Computed values

Task: estimate the DFT-PBEsol result for Lu3NiGa5 (P-62m) (-0.5% uniaxial strain along [0001]).
Answer: D(E) averaged from about 0.2 eV below to about 0.2 eV above EF 0.272 states/eV per atom

Task: estimate the optB88-vdW result for WMo (Ama2) (biaxially strained by +2.4% in the (010) plane).
Answer: D(E) averaged from about 0.2 eV below to about 0.2 eV above EF 0.531 states/eV per atom

Q: What does DFT (LDA) give for Ru5Co (P-6m2)?
A: The D(E) averaged from about 0.2 eV below to about 0.2 eV above EF is 0.941 states/eV per atom, the spin polarisation near the Fermi level is 1.38 % and the largest atomic spin magnetic moment is 0.938 μ_B.

Task: estimate the DFT-r2SCAN result for HfVN2 (P-6m2) (biaxially strained by -1.2% in the (0001) plane).
Answer: D(E) averaged from about 0.2 eV below to about 0.2 eV above EF 0.388 states/eV per atom, mean carrier speed at the Fermi energy 3.388 10⁵ m/s, strain energy 5.948 meV atom⁻¹ and average in-plane stress (tensile positive) -7.845 GPa

Task: estimate the revTPSS result for NiAs-type molybdenum mononitride (+1.5% [11-20] uniaxial strain).
Answer: D(E) averaged from about 0.2 eV below to about 0.2 eV above EF 0.462 states/eV per atom and mean carrier speed at the Fermi energy 6.983 10⁵ m/s

Task: estimate the optB88-vdW result for CsCl-type ZnRh.
Answer: D(E) averaged from about 0.2 eV below to about 0.2 eV above EF 0.737 states/eV per atom and mean carrier speed at the Fermi energy 4.950 10⁵ m/s

Task: estimate the AM05 result for cubic Laves phase ThRu2 (remark: doubtful: the average over energy may be far from the value at the Fermi level itself, and can even change the other way).
Answer: D(E) averaged from about 0.2 eV below to about 0.2 eV above EF 1.224 states/eV per atom

Q: What does RPBE give for FeRuP (Amm2)?
A: The D(E) averaged from about 0.2 eV below to about 0.2 eV above EF is 0.848 states/eV per atom, the spin polarisation near the Fermi level is -12.03 % and the largest atomic spin magnetic moment is 2.627 μ_B.

Task: estimate the vdW-DF-cx result for HfIn (Pm-3m).
Answer: D(E) averaged from about 0.2 eV below to about 0.2 eV above EF 1.229 states/eV per atom and mean carrier speed at the Fermi energy 3.862 10⁵ m/s

Task: estimate the DFT-r2SCAN result for A15 Ta3Si.
Answer: D(E) averaged from about 0.2 eV below to about 0.2 eV above EF 1.015 states/eV per atom

Task: estimate the DFT-PBEsol result for AlB2N2P (Imm2) ((001) in-plane biaxial strain of -3.6%, no out-of-plane cell relaxation).
Answer: D(E) averaged from about 0.2 eV below to about 0.2 eV above EF 0.109 states/eV per atom, strain energy 38.41 meV atom⁻¹ and average in-plane stress (tensile positive) -14.16 GPa

Q: What does r²SCAN+D3(BJ) give for Ag6InSn (P4/mmm) (biaxially strained by -4.5% in the (001) plane)?
A: The D(E) averaged from about 0.2 eV below to about 0.2 eV above EF is 0.281 states/eV per atom.

Task: estimate the optB86b-vdW result for Zr2MnCoSe2 (R3m) (remark: doubtful).
Answer: D(E) averaged from about 0.2 eV below to about 0.2 eV above EF 0.064 states/eV per atom

Q: What does DFT-PBE give for Mn3ZnN (Pm-3m)?
A: The D(E) averaged from about 0.2 eV below to about 0.2 eV above EF is 0.748 states/eV per atom, the spin polarisation near the Fermi level is -16.00 % and the largest atomic spin magnetic moment is 1.272 μ_B.
Experimentally, it has an ordered moment of 0.617 μB (cubic, for Mn, 4.2 K, Mn I site).

Task: estimate the TPSS result for Ti2SiN (R-3m) ((11-20) in-plane biaxial strain of +2.25%, no out-of-plane cell relaxation).
Answer: D(E) averaged from about 0.2 eV below to about 0.2 eV above EF 0.681 states/eV per atom and mean carrier speed at the Fermi energy 3.905 10⁵ m/s

Task: estimate the DFT-PBEsol result for La2TiCoO6 (Fm-3m).
Answer: D(E) averaged from about 0.2 eV below to about 0.2 eV above EF 0.218 states/eV per atom, spin polarisation near the Fermi level 99.48 % and largest atomic spin magnetic moment 0.885 μ_B
Measurements on La2TiCoO6 (P21/c) find an ordered moment of 2.88 μB (for Co, 1.5 K, neutron powder diffraction).

Task: estimate the DFT-r2SCAN result for VHfCN (I-4m2).
Answer: D(E) averaged from about 0.2 eV below to about 0.2 eV above EF 0.421 states/eV per atom

Q: What does DFT-PBEsol give for Ag3Sn (Pm-3m)?
A: The D(E) averaged from about 0.2 eV below to about 0.2 eV above EF is 0.312 states/eV per atom and the mean carrier speed at the Fermi energy is 11.34 10⁵ m/s.

Q: What does LAK give for TaNb2P3 (I4/mmm)?
A: The D(E) averaged from about 0.2 eV below to about 0.2 eV above EF is 0.787 states/eV per atom.

Task: estimate the DFT-PBEsol result for NbMoN2 (P-6m2).
Answer: D(E) averaged from about 0.2 eV below to about 0.2 eV above EF 0.451 states/eV per atom and mean carrier speed at the Fermi energy 4.859 10⁵ m/s

Task: estimate the LDA (VWN) result for SnZrS2Te2 (P-6m2).
Answer: D(E) averaged from about 0.2 eV below to about 0.2 eV above EF 0.380 states/eV per atom

Q: What does DFT (LDA) give for TiSi2 (Fm-3m)?
A: The D(E) averaged from about 0.2 eV below to about 0.2 eV above EF is 1.087 states/eV per atom, the mean carrier speed at the Fermi energy is 3.326 10⁵ m/s and the largest atomic spin magnetic moment is 0.000 μ_B.

Q: What does revTPSS give for β-Ti3Au (Pm-3n)?
A: The D(E) averaged from about 0.2 eV below to about 0.2 eV above EF is 0.975 states/eV per atom.

Task: estimate the DFT-r2SCAN result for hafnium mononitride (Fm-3m) (lattice fixed to that of TiN).
Answer: D(E) averaged from about 0.2 eV below to about 0.2 eV above EF 0.240 states/eV per atom and mean carrier speed at the Fermi energy 12.99 10⁵ m/s